DFT results

Formula & Symmetry & Case & Method & Calculated band gap [eV] & measured \\
\hline
beta-Ge$_3$N$_4$ & - & (0001) surface plane, film thickness 4.6 Å & HSE06@PBE & 1.54 & - \\
triclinic Sn$_4$Se$_5$S$_3$ & P1, no. 1 & - & PBE0 & 2.95 & - \\
hexagonal MoN & P6$_3$/mmc, no. 194 & (11$\bar{2}$0) surface plane, film thickness 4.3 Å & vdW-DF-cx & 0.00 & bulk MoN (phase not stated): band gap 0 eV (a metal, no gap) \\
alpha-PtO$_2$ & P$\bar{3}$m1, no. 164 & two-dimensional (2D) nanosheet, 1L & r2SCAN+D3(BJ) & 2.03 & PtO2 (P-3m1): band gap 1.8 eV (nanostructure, quoted from Jin et al.) \\
Ru2NiPt3Al6 & Cm & - & r²SCAN & 0.00 & - \\
monoclinic W$_3$MoS$_6$O$_2$ & Cm, no. 8 & - & r²SCAN & 0.93 & - \\
trigonal Si$_2$CGe & P3m1, no. 156 & (11$\bar{2}$0) surface plane, film thickness 8.7 Å & GGA-PBE & 0.00 & - \\
trigonal MgCdZnO$_3$ & P3m1, no. 156 & (11$\bar{2}$0) surface plane, film thickness 4.7 Å & r²SCAN & 1.51 & - \\